First-principles data

The neutral O vacancy in rhombohedral perovskite PrAlO3 (oxygen chemical potential at its upper limit) was studied in r2SCAN+rVV10, where its formation energy equals 7.0 eV.
Within r2SCAN+rVV10, MoSeS in P-3m1 is found to have a magnetization M of 0.0 μB per atom.
Within r2SCAN, GdCo2Ga in Pmma is found to have an atomic volume of 17 A^3/atom.
FeTe in I-4m2 was studied in r2SCAN+rVV10, where its atomic volume equals 28 A^3/atom. When FeTe (P63/mmc) is measured, the volume is 17.67 Å³/atom (diffraction).
Within r2SCAN, Mn2RuGe5 in P-4n2 is found to have a mean E_vac for a set of vacancies of 0.53 eV.
An Ar interstitial in BaGdO2 in R-3m was studied in r2SCAN (remark: with one O atom pushed out of its site, with the framework broken), where its binding energy of an extra argon atom to the host lattice equals -5.60 eV.
La27MgIr17 in P1 was studied in r2SCAN, where its density ρ equals 9.59 g cm⁻³, its decomposition energy ΔEd (compound minus competing phases) equals 40 meV/atom, its crystal binding energy relative to isolated atoms equals 5.78 eV atom⁻¹ and its density of states at the Fermi level equals 0.80 per eV per atom.
Zr4RhAg in P4/mmm was studied in r2SCAN, where its rigidity modulus equals 47 GPa and its tensile modulus equals 125 GPa.
Gd3MgO in Pm-3m was studied in r2SCAN+rVV10, where its density ρ equals 7.37 g cm⁻³, its decomposition energy ΔEd (compound minus competing phases) equals 21 meV/atom, its crystal binding energy relative to isolated atoms equals 4.78 eV atom⁻¹ and its density of states at the Fermi level equals 0.70 per eV per atom.
Within the study of a defect (r2SCAN, against HSE06's band edges), Ag on Mg's site in Bi2Mg4O9 in P-3c1 is found to have a defect formation energy (DFE) with EF at the center of the band gap, under defect-favoring growth conditions of 0.51 eV.
NaV3O8 in P21/m was studied in HSE06, where its E_form equals -2.4 eV atom⁻¹.
Within r2SCAN+rVV10, In2(CN2)3 in R-3c is found to have a magnetization M of 0.0 μB per atom.